compound	symmetry	method	atomic volume [Å^3/atom]	experimental value
tetragonal LaSrF5	P4/mmm	r²SCAN	14.3	-
monoclinic Zn2MgP2	C2/m	PET-OMat-S (machine-learned potential)	17.6	-
rhombohedral InKSbH	R3m	r²SCAN	29.3	-
tetragonal Ag2Ca3	P4/mbm	r²SCAN+SOC	28.8	-
hexagonal Zr3Y	P63/mmc	PET-OMat-S (machine-learned potential)	25.1	-
monoclinic Ga3AlN3P	Pm	SevenNet-l3i5 (machine-learned potential)	13.3	-
cubic CuBe3S4	P-43m	GGA-PBEsol	14.9	-
tetragonal TaTi2ZrN	P4/mmm	SevenNet-l3i5 (machine-learned potential)	16.0	-
monoclinic Sn2GeSe4	C2/m	HISS+SOC	25.6	-
rhombohedral BaGe7As12	R-3	GGA-PBEsol	23.7	-
trigonal Bi8Pt4Pd3Ni	P-3m1	PET-OMat-S (machine-learned potential)	23.0	-
tetragonal ZnRh2	I4/mmm	PET-OMAD-S (machine-learned potential)	13.3	-
HfTi2Ga2	P4/mbm	r²SCAN+SOC	17.1	-
Pt2I3Br2Cl	P1	PET-OMat-S+D3(BJ) (machine-learned potential)	29.5	-
L12 SnPd3	Pm-3m	r²SCAN	16.0	volume = 15.71 Å³/atom (diffraction)
tetragonal In2Mg2Co	P4/mmm	PET-OMat-S (machine-learned potential)	23.7	-
CdF2	P42/mnm	SevenNet-0 (machine-learned potential)	16.0	CdF2 (Fm-3m): volume = 13.03 Å³/atom (diffraction)
hexagonal AgYbGe	P-62m	LDA	19.0	volume = 19.81 Å³/atom (diffraction)
monoclinic CdFe2Mn2Ta	C2	GGA-PBEsol	12.8	-
monoclinic Ga3La	C2/m	r²SCAN	21.5	-
rhombohedral Ni4PdPt2	R3m	r²SCAN	13.0	-
orthorhombic PdIr	Fddd	HSE	14.2	-
tetragonal InPt4	I4/m	r²SCAN	16.1	-
cubic InCoIrSc	F-43m	PET-OMat-S (machine-learned potential)	16.1	-
InAl3Sb4	Cm	HSE	30.7	-
orthorhombic PdTa5	Cmmm	r²SCAN	17.5	-
orthorhombic PdIrLa	Imma	vdW-DF	20.5	-
K2MoCl4Br2	C2/m	r²SCAN	28.8	-
monoclinic Ti2CPb	C2/m	LDA	15.0	-
alpha-PbO2-type GeO2	Pbcn	GGA-PBEsol	9.2	GeO2 (P42/mnm): volume = 9.20 Å³/atom (diffraction)
orthorhombic HgCdS2	Pmc21	PET-OMat-S (machine-learned potential)	26.6	-
NbMoC2	P-62m	r²SCAN+rVV10	10.9	-